First-principles data

LaAl2Ge2 (lanthanum aluminum germanide) [#164] was studied in DFT (r2SCAN), where its magnetic moment equals 0.00 Bohr magnetons per atom.
Within hybrid DFT (HSE06), a neutral vacant S site in ordered Hg0.2Cd0.8S [#82] is found to have a total magnetic moment change ΔM upon vacancy formation of 0.00 μ_B.
Rb2Se2 (rubidium selenide) [#189] was studied in r²SCAN+rVV10 (remark: with most of the surface rearranged), where its elongation of the Wulff shape equals 1.03, its flatness of the minimum-surface-energy crystal shape equals 1, its fraction of the Wulff shape covered by the predominant {hkl} family equals 51 %, its mean surface energy of the equilibrium morphology equals 0.29 J m⁻², its 5 nm particle formation energy equals -1.016 eV per atom and its sphericity of the equilibrium crystal shape equals 0.934.
Within DFT (LDA), the (010) surface of Sc4HfN5 [Immm] is found to have a specific surface energy of 1.61 J m⁻².
The (10-110) surface of Sr4CaO5 [R-3m] was studied in the study of adsorption in HSE06 (starting from r²SCAN's structures), where its Ead of F using HSE06 equals 0.851 eV.
Zr2ZnSb3 (zirconium zinc antimonide) [#115] was studied in DFT (r2SCAN), where its magnetic moment equals 0.00 Bohr magnetons per atom.
Within DFT (r2SCAN), InAlP2 [P-4m2] is found to have a calculated Eg^dir of 2.12 eV. In experiments on In0.5Al0.5P (zincblende random alloy, F-43m), the smallest direct gap is 2.6 eV (film, low-temperature optical absorption).
The (10-11) surface of La5Ge3 (lanthanum germanide) [#193] was studied in DFT-PBEsol, where its specific surface energy equals 0.92 J m⁻².
spinel ZnV2O4 was studied in DFT (r2SCAN) (remark: the magnetic order is undecided), where its magnetic moment equals 0.00 Bohr magnetons per atom.
Within DFT (r2SCAN), the (331) surface of Zr3Cd3O [Fd-3m] is found to have a specific surface energy of 1.38 J m⁻².
Within DFT (r2SCAN), DyAsO4 [#141] is found to have a self-trapped hole (STH) level above Ev of 1.75 eV and a hole self-trapping energy of 0.545 eV.
the Ni-Pd-Pt compound Ni4PdPt3 [#99] was studied in DFT (r2SCAN), where its density equals 14.75 g cm⁻³, its E_compound − E_competing phases equals 24 meV/atom, its energy of cohesion equals 5.05 eV per atom and its D(EF) equals 0.92 per eV per atom.